Calculated properties

When the (010) surface of KTlZnSiTe4 in I222 is calculated with r²SCAN, the surface formation energy is 0.19 J/m2.

Experiment gives Ba2NiUO6 (Fm-3m) a highest zone-centre phonon of 743 cm⁻¹ (powder, Raman). When Ba2NiUO6 in Fm-3m, No. 225 is calculated with r2SCAN+U (remark: without LO-TO splitting), the highest-frequency Γ mode without LO–TO splitting is 739 cm⁻¹.

We ran r2SCAN+rVV10 on SmHgW2O8 in P-1, No. 2 and found that its density is 7.58 g/cm³.

When HfZr3Tl2C2 in P3m1 is calculated with r²SCAN, the phonon-limited resistivity along the most conductive direction at room temperature is 10.07 μΩ-cm, the resistivity anisotropy ρ_max/ρ_min is 7.08, the phonon-limited resistivity at 77 K from the Ziman formula (r2SCAN) is 2.02 μΩ-cm, the r2SCAN phonon-limited TCR at room temperature is 0.391 % per K, the Drude relaxation time at room temperature (r2SCAN) is 22.7 fs and the Drude plasma frequency calculated with r2SCAN is 3.91 eV.